Calculated properties

Experimentally, NiO (Fm-3m) has a zone-centre LO phonon of 577 cm⁻¹ (298 K, neutron scattering). With r2SCAN+D4, we obtain for NiO in Fm-3m (remark: with HSE06's ε∞) a highest zone-centre mode frequency (LO/TO splitting included) of 602 cm-1 and an ω$_{LO}$(q → 0) of 602 cm-1.
With revPBE+D3, we obtain for Cr5Ge3 in I4/mcm a formation energy of -0.08 eV per atom.
Calculations on delafossite LaCuO$_2$ with revPBE (remark: the highest of several in any direction) yield an ω$_{LO}$(q → 0) of 648 cm-1.
In the lab, IrGe (Pnma) shows a formation enthalpy of -66.21 kJ/mol, or -0.3431 eV/atom (direct synthesis calorimetry). With revTPSS, we obtain for orthorhombic IrGe in Pnma, orthorhombic a formation energy of -0.33 eV per atom.
In the lab, OsS2 (Pa-3) shows a volume of 14.79 Å³/atom (diffraction). Calculations on pyrite-type OsS$_2$ in Pa-3, cubic with rev-vdW-DF2 yield an average volume per atom of 15.1 A^3/atom.
With revPBE, we obtain for CaAl4O7 in C2/c a theoretical minimum direct band gap of 4.02 eV.
With HSE06+D3, we obtain for orthorhombic LiMgPO$_4$ in Pnma, orthorhombic an electronic dielectric constant of 2.56.
Experiment gives KIO4 (I41/a) a = 5.75, c = 12.63 Å (tetragonal). Calculations on KIO4 in I41/a with revPBE+D3 yield a lattice constant a of 5.814 Å and a c of 12.831 Å.
Measurements on Co (P63/mmc) find a = 2.5 Å. With DFT-PBE, we obtain for hcp Co a lattice constant a of 2.494 Å and a c of 4.032 Å.
Measurements on Cs2TeBr6 (Fm-3m) find an optical gap of 2.2 eV (optical). With HSE06 with spin-orbit coupling, we obtain for vacancy-ordered double perovskite Cs$_2$TeBr$_6$ in Fm-3m, cubic (on the r2SCAN+rVV10 structure) a theoretical VBM–CBM gap of 2.42 eV.
Measurements on BaFe12O19 (P63/mmc) find a saturation moment per atom of 0.622 μB (hexaferrite). Calculations on barium hexaferrite (BaFe$_{12}$O$_{19}$) with r2SCAN+rVV10 yield a net magnetic moment μ of 0.62 μB per atom.
As measured, Be4B (P4/nmm) has a shear modulus of 135 GPa (ceramic, contains BeO and BeB2 impurities, some porosity) and a Poisson's ratio of 0.094 (ceramic, 1.5% voids). Calculations on Be4B in P4/nmm with revPBE yield a rigidity modulus μ of the isotropic aggregate of 146 GPa, an isotropic modulus of elasticity E of 321 GPa, an isotropic transverse contraction ratio of 0.101, an elastic modulus C$_{11}$ of 359 GPa, an elastic modulus C$_{12}$ of -11.6 GPa and an elastic modulus C$_{13}$ of 53.5 GPa.
With GLLB-SC, we obtain for MgAl$_2$O$_4$ spinel (on the r2SCAN structure) a theoretical VBM–CBM gap of 9.02 eV.
Calculations on defect stannite HgIn$_2$Te$_4$ with B3LYP (remark: of the electrons alone, at long wavelengths) yield a refractive index of 2.97 and a n$_{max}$ − n$_{min}$ of 0.00620.
Measurements on KBH4 (P42/nmc) find a = 4.684, c = 6.571 Å (diffraction). With DFT-PBEsol, we obtain for KBH4 in P42/nmc a lattice constant a of 4.636 Å and a c of 6.519 Å.
When PdS2 (Pbca) is measured, the band gap is 0.8 eV (powder, upper end of quoted experimental range 0.7-0.8 eV). Calculations on orthorhombic PdS$_2$ in Pbca, orthorhombic with r2SCAN0 yield a theoretical VBM–CBM gap of 2.21 eV.
Calculations on sursassite (Mn$_2$Al$_3$Si$_3$O$_{11}$(OH)$_3$) with B3LYP yield an elastic modulus C$_{33}$ of 266 GPa, an elastic modulus C$_{44}$ of 56.7 GPa and an elastic modulus C$_{66}$ of 90.3 GPa.
Calculations on monoclinic K$_2$AgIn$_3$Se$_6$ in C2/c, monoclinic with DFT (r2SCAN) yield a theoretical minimum direct band gap of 1.58 eV.
In the lab, Li2WO3(TeO3) (P21/c) shows a volume of 12.21 Å³/atom (293 K, diffraction). Calculations on Li2WO3(TeO3) in P21/c with optB88-vdW yield an average volume per atom of 12.3 A^3/atom.
Calculations on monoclinic K$_2$EuSiSe$_5$ in P2$_1$/c, monoclinic with DFT (LDA) yield a formation energy of -1.13 eV per atom.
As measured, Eu3Fe5O12 (Ia-3d) has a C44 of 76.2 GPa (garnet, single crystal, 300 K). Calculations on europium iron garnet (Eu$_3$Fe$_5$O$_{12}$) with HSEsol yield an elastic modulus C$_{33}$ of 284 GPa, an elastic modulus C$_{44}$ of 77.0 GPa and an elastic modulus C$_{66}$ of 77.0 GPa.
Experiment gives FeS2 (Pa-3) a volume of 13.24 Å³/atom (diffraction). With r2SCANh, we obtain for pyrite FeS$_2$ an average volume per atom of 13.2 A^3/atom.
As measured, SbAs (R3m) has a = 4.066, c = 10.889 Å (single crystal, 295 K, single-crystal X-ray diffraction). With LAK, we obtain for rhombohedral SbAs in R3m, rhombohedral (remark: it relaxed far from the starting structure) a lattice constant a of 3.965 Å and a c of 15.089 Å.
As measured, Fe3Al2Si4 (Cmcm) has a volume of 12.81 Å³/atom (293 K, diffraction). Calculations on orthorhombic Fe$_3$Al$_2$Si$_4$ in Cmcm, orthorhombic with MACE-MPA-0 (a learned potential that was trained on PBE), at its own relaxed structure and not DFT's yield an average volume per atom of 12.2 A^3/atom.
As measured, Bi12SiO20 (I23) has a band gap of 3.25 eV (single crystal, spectroscopic ellipsometry). With vdW-DF3-opt2, we obtain for sillenite-type Bi$_{12}$SiO$_{20}$ a theoretical VBM–CBM gap of 2.36 eV.
In experiments on Cu3Mg(OH)6Cl2 (P-3m1), a = 6.273, c = 5.747 Å (293 K, diffraction). Calculations on Cu3Mg(OH)6Cl2 in P-3m1 with vdW-DF2 yield a lattice constant a of 6.435 Å and a c of 5.925 Å.
Experimentally, KCl (Fm-3m) has a formation enthalpy of -436 kJ/mol (NaCl type). With optB86b-vdW, we obtain for rock-salt KCl in Fm-3m, cubic a formation energy of -2.17 eV per atom.
In experiments on NaI (Fm-3m), the band gap is 5.9 eV (at an uncertain temperature). With G₀W₀@r2SCAN, we obtain for NaI in Fm-3m (on the r2SCAN+rVV10 structure) a theoretical VBM–CBM gap of 6.23 eV.
Calculations on cubic K$_2$Zn(CN)$_4$ in Fd-3m, cubic with PBE+D3 yield a rigidity modulus μ of the isotropic aggregate of 4.03 GPa, an isotropic modulus of elasticity E of 11.2 GPa, an isotropic transverse contraction ratio of 0.392, an elastic modulus C$_{11}$ of 25.2 GPa, an elastic modulus C$_{12}$ of 13.5 GPa and an elastic modulus C$_{13}$ of 13.5 GPa.
Calculations on monoclinic Pb$_2$VO$_2$(SeO$_3$)$_2$Cl in P2$_1$, monoclinic with PBE+U yield a formation energy of -1.57 eV per atom.
With CAM-B3LYP, we obtain for orthorhombic Ba$_4$B$_{11}$O$_{20}$F in Cmc2$_1$, orthorhombic (on the r2SCAN structure) a theoretical minimum direct band gap of 9.81 eV.
Measurements on PbSiO3 (P2/c) find a volume of 14.93 Å³/atom (diffraction). With vdW-DF2, we obtain for alamosite (PbSiO$_3$) an average volume per atom of 16.1 A^3/atom.